## HfMnIrGe [F-43m]
PBEsol results
remark: without LO-TO splitting
top optical phonon: 229 cm⁻¹

## Hf2ReRh [P4/mmm]
LDA results
remark: without LO-TO splitting
top optical phonon: 201 cm⁻¹

## Sr2Rh4NiP3 [P-4m2]
MACE-MPA-0 (machine-learned potential) results
remark: without LO-TO splitting
top optical phonon: 324 cm⁻¹

## Cs2VCl5Br [I4mm]
PET-OMat-S (machine-learned potential) results
remark: without LO-TO splitting
top optical phonon: 305 cm⁻¹

## Tl2SnF6 [Fm-3m]
PBEsol results
remark: without LO-TO splitting
top optical phonon: 539 cm⁻¹

## KAgCrO4 [I-4]
PET-MAD-S 1.6 (machine-learned potential) results
remark: doubtful: it relaxed to a cell whose proportions differ from the given one's by over 8%; without LO-TO splitting
top optical phonon: 884 cm⁻¹

## Cu3AgPb2S4Se2 [P1]
PET-OMat-S (machine-learned potential) results
remark: without LO-TO splitting
top optical phonon: 306 cm⁻¹

## InCuS2 [R-3m]
MACE-MPA-0+D3(BJ) (machine-learned potential) results
remark: without LO-TO splitting
top optical phonon: 440 cm⁻¹
lab value: InCuS2 (I-42d): highest zone-centre phonon 328 cm⁻¹ (infrared spectroscopy)

## CaCu2Sn2 [C2/m]
PBEsol results
remark: without LO-TO splitting
top optical phonon: 223 cm⁻¹

## NiTi2Te4 [C2/m]
PBEsol results
remark: without LO-TO splitting
top optical phonon: 266 cm⁻¹

## Cs2PtF5 [P4/mmm]
PET-MAD-S 1.6 (machine-learned potential) results
remark: without LO-TO splitting
top optical phonon: 532 cm⁻¹

## CoNi3Cu4 [P4mm]
EAM (force field) results
remark: without LO-TO splitting
top optical phonon: 301 cm⁻¹

## CsRb2IrO4 [I-4m2]
SevenNet-0 (machine-learned potential) results
remark: without LO-TO splitting
top optical phonon: 722 cm⁻¹

## Ta2NbW2V4 [C2/m]
PET-OMAD-S (machine-learned potential) results
remark: without LO-TO splitting
top optical phonon: 256 cm⁻¹

## LiTaOsSn [F-43m]
r2SCAN results
remark: without LO-TO splitting
top optical phonon: 415 cm⁻¹

## Fe4PtPdNi2 [Cmmm]
EAM (force field) results
remark: without LO-TO splitting
top optical phonon: 277 cm⁻¹